Simulation summary

Compound  Space group  System  experiment  Theory  Result
GaAlNP  Cm  -  -  r2SCAN  cell length a 13.11 Å; b 3.496 Å; cell length c 8.234 Å
RhSn4  Ccce  -  -  r2SCAN  cell length a 6.321 Å; b 11.75 Å; cell length c 6.273 Å; density 8.234 g/cc; nearest-neighbor distance averaged over all atoms 2.752 Å; shortest interatomic distance 2.752 Å
RbKPb2Sb2  Cm  -  -  PBEsol  cell length a 7.851 Å; b 4.554 Å; cell length c 12.88 Å; density 5.644 g/cc; nearest-neighbor distance averaged over all atoms 3.163 Å; average distance from K to its 7 nearest neighbors 3.634 Å
Rb2CdSnTe4  I-42m  -  -  r2SCAN  cell length a 8.948 Å; cell length c 7.470 Å
PdAl4Si  I41/amd  -  -  r2SCAN  cell length a 5.949 Å; cell length c 11.78 Å; density 3.863 g/cc; nearest-neighbor distance averaged over all atoms 2.544 Å; shortest interatomic distance 2.532 Å
spinel ZnGa2O4  -  Re replacing Ga, 25% Re  -  r2SCAN  cell length a 8.451 Å; average distance from the dopant site to its 6 nearest neighbors 2.076 Å; relative change in mean atomic volume 4.421 %
ZrWS3Se  Pm  -  -  r²SCAN+rVV10  cell length a 5.994 Å; b 3.438 Å; cell length c 6.001 Å; density 6.046 g/cc; nearest-neighbor distance averaged over all atoms 2.477 Å; average distance from W to its 6 nearest neighbors 2.464 Å
MnRu4FeGa2  P4/mmm  Zn replacing Ga (site 1 of 2), 1 in 8  -  r2SCAN  cell length a 4.208 Å; cell length c 5.954 Å; average distance from the dopant site to its 8 nearest neighbors 2.583 Å; relative change in mean atomic volume -0.121 %
wurtzite-stannite Cu2ZnSiSe4  -  I replacing Se (site 3 of 3), 1 in 16  -  r2SCAN  cell length a 7.920 Å; b 6.794 Å; cell length c 6.465 Å; average distance from the dopant site to its 4 nearest neighbors 2.714 Å; relative change in mean atomic volume 2.907 %
orthorhombic MnAl6  -  -  a = 7.552, b = 6.498, c = 8.87 Å (on the paper's own axes)  r2SCAN  cell length a 7.478 Å; b 6.399 Å; cell length c 8.743 Å
MgZn7SSe7  Cm  Cu substituting for Zn (site 5 of 5), 7.14% Cu  -  r2SCAN  cell length a 11.26 Å; b 7.998 Å; cell length c 9.783 Å; average distance from the dopant site to its 4 nearest neighbors 2.394 Å; relative change in mean atomic volume -0.603 %
Sc15Mo3N16F2  P1  far pair  -  r2SCAN  cell length a 7.045 Å; b 7.075 Å; cell length c 8.970 Å; closest separation of the F atom pair 5.428 Å